Computed values

| Crystal | Space group | experimental value | Theory | Computed bandgap energy [eV] |
|---|---|---|---|---|
| GdB3O6 | Ibam | - | HSE06 hybrid DFT | 6.8 |
| Ta2Ir2InSb | P-4m2 | - | HSE06 hybrid DFT | 1.1 |
| Nb3O7F | Cmm2 | Nb3O7F (Cmmm): band gap = 3.39 eV (powder, UV-Vis diffuse reflectance) | HSE06 hybrid DFT | 3.4 |
| NaLiBrCl | R3m | - | HSE06 hybrid DFT | 5.8 |
| ZrNF | P2_1/m | - | TASK | 2.7 |
| KBa11Ru3OsH24O3F | Pm | - | HSE06 hybrid DFT | 3.3 |
| IrAl4 | Cmmm | - | r2SCAN meta-GGA | 0.0 |
| BeAl2C2 | I-42d | - | r2SCAN meta-GGA | 1.0 |
| RbMnP | P4/nmm | - | HSE06 hybrid DFT | 1.9 |
| Tl2ZnTe2 | Ibam | - | HSE06 hybrid DFT | 1.0 |
| BNSO5F2 | P1 | - | HSE06 hybrid DFT | 3.3 |
| Ag2Ti4O9 | P-3c1 | - | HSE06 hybrid DFT | 3.4 |